First-principles data

* GeTiO4 (Cc), +1% biaxial strain in the (100) plane: HSE12 computed lowest direct band-gap energy E_dir 6.879 eV
* ordered Mg0.25Hg0.75S (P3m1), +6.75% shear strain between [1-100] and [0001]: OFR2 computed lowest direct band-gap energy E_dir 0.163 eV
* Pb4CdSe2Te3 (R3m): r²SCAN computed lowest direct band-gap energy E_dir 0.879 eV
* hexagonal diamond Si (P63/mmc), +1.5% biaxial strain in the (0001) plane, other dimensions held: HSE computed lowest direct band-gap energy E_dir 1.473 eV; vs observed: unstrained Si (Fd-3m): smallest direct gap = 3.4 eV (300 K)
* CuMn2InS4 (I-42m), on the lattice of CuMn2InSe4: PBEsol+U computed lowest direct band-gap energy E_dir 1.107 eV
* SrTeO4 (strontium tellurate) (P2/c): GGA-PBEsol computed lowest direct band-gap energy E_dir 1.878 eV
* NaCuHgHfSSe3 (P1): MS2 computed lowest direct band-gap energy E_dir 0.814 eV
* KRbMg3GeP4 (P2), -1.2% uniaxial strain along [001]: HSE computed lowest direct band-gap energy E_dir 2.039 eV, strain energy 0.306 meV/atom, tension-positive uniaxial stress -0.334 GPa
* ordered Sn0.5Si0.5O2 (Cmmm), +3% biaxial strain in the (010) plane: DD-RSH-CAM computed lowest direct band-gap energy E_dir 4.564 eV
* ordered Mg0.5Hg0.5Se (R-3m): r²SCAN+D3(BJ) computed lowest direct band-gap energy E_dir 1.658 eV
* Sc7InO12 (Pm): AK13 computed lowest direct band-gap energy E_dir 3.384 eV
* Zr3GeO8 (P-43m): evGW0@r²SCAN computed lowest direct band-gap energy E_dir 6.040 eV
* Cs2MgI2Cl2 (I4/mmm), -2.25% uniaxial strain along [100]: r²SCAN computed lowest direct band-gap energy E_dir 4.062 eV
* zinc blende Si0.5Ge0.5, +1.5% uniaxial strain along [110]: HSE computed lowest direct band-gap energy E_dir 2.407 eV
* ordered Mg0.2Zn0.8Se0.2Te0.8 (Imm2): DFT-LDA computed lowest direct band-gap energy E_dir 1.283 eV
* AuAgBr6 (R-3): HSE computed lowest direct band-gap energy E_dir 1.065 eV
* Cs3TeO4F (P-43m), +3% biaxial strain in the (111) plane, other dimensions held: HSE computed lowest direct band-gap energy E_dir 4.987 eV
* Cu3AsS4 (P-43m), +2% uniaxial strain along [110], other dimensions held: HISS (remark: doubtful) computed lowest direct band-gap energy E_dir 1.419 eV; vs observed: unstrained Cu3AsS4 (Pmn21): smallest direct gap = 1.44 eV (optical and photocurrent spectra)
* Mo2SnS2Se4 (P3m1): HSE computed lowest direct band-gap energy E_dir 1.567 eV
* ordered Ga0.25Al0.75P0.5Sb0.5 (P-4m2), +2% uniaxial strain along [001]: HSE computed lowest direct band-gap energy E_dir 1.475 eV
* Cd6ZnS7 (R3m): BEEF-vdW computed lowest direct band-gap energy E_dir 1.247 eV
* CsRbLi2Se2 (P4mm), on the lattice of CsKLi2Se2: r²SCAN computed lowest direct band-gap energy E_dir 2.986 eV
* Ga3Al3TeSe2S3 (P31m), +2% biaxial strain in the (0001) plane, other dimensions held: r²SCAN+rVV10 computed lowest direct band-gap energy E_dir 1.697 eV
* LaInSe2 (P21/m): HSE computed lowest direct band-gap energy E_dir 1.833 eV